{"compound": "MgZnO2", "space_group": "P3m1", "method": "r2SCAN", "calculated minimum direct band gap [eV]": 2.326, "experiment": "MgZnO2 (alloy, P63mc): band gap = 4.5 eV (film)"}
{"compound": "CaCH₂O₃Cl", "space_group": "C2/m", "system": "biaxially strained by +2% in the (001) plane, cell otherwise fixed", "method": "HSE06@PBE", "calculated minimum direct band gap [eV]": 5.463}
{"compound": "Ga₃InN₄", "space_group": "Cm", "method": "HSE06@PBE", "calculated minimum direct band gap [eV]": 1.931, "experiment": "In0.25Ga0.75N (alloy, wurtzite, P63mc): band gap = 2.71 eV (film, spectroscopic ellipsometry)"}
{"compound": "2H-SnS₂", "method": "LDA", "calculated minimum direct band gap [eV]": 1.701, "experiment": "smallest direct gap = 2.88 eV (CdI2 type, single crystal, forbidden direct transitions, optical absorption)"}
{"compound": "ScAlN₂", "space_group": "P4/mmm", "method": "GW (G₀W₀@PBE)", "calculated minimum direct band gap [eV]": 1.618}
{"compound": "InAlBN₃", "space_group": "Cmcm", "method": "PBE0@PBE", "calculated minimum direct band gap [eV]": 2.973}
{"compound": "Ga₅AlP₂As₄", "space_group": "R3", "method": "HSE06@PBE", "calculated minimum direct band gap [eV]": 1.610}
{"compound": "GeS", "space_group": "R3m", "system": "(0001) biaxial strain, ε = +0.75%", "method": "r2SCAN", "remark": "doubtful: it relaxed to a cell whose proportions differ from the given one's by over 8%", "calculated minimum direct band gap [eV]": 0.716, "experiment": "unstrained GeS (Pnma): smallest direct gap = 1.6 eV (single crystal, room-temperature absorption)"}
{"compound": "Hg₄SnGeSe₈", "space_group": "C2", "system": "uniaxially strained by +1.2% along [010]", "method": "HSE06@PBE", "calculated minimum direct band gap [eV]": 0.987}
{"compound": "InAlN₂", "space_group": "P3m1", "method": "r²SCANh", "calculated minimum direct band gap [eV]": 1.280, "experiment": "Al0.5In0.5N (alloy, wurtzite, P63mc): optical gap = 2.56 eV (film, sputtered on sapphire, degenerate n-type 10^20-10^21 cm-3, Burstein-Moss shifted)"}
{"compound": "AlB₂N₃", "space_group": "C2/m", "system": "at p = 1.5 GPa", "method": "rev-vdW-DF2", "calculated minimum direct band gap [eV]": 3.010}
{"compound": "AlB₃N₄", "space_group": "C2/m", "method": "r2SCAN", "calculated minimum direct band gap [eV]": 3.201}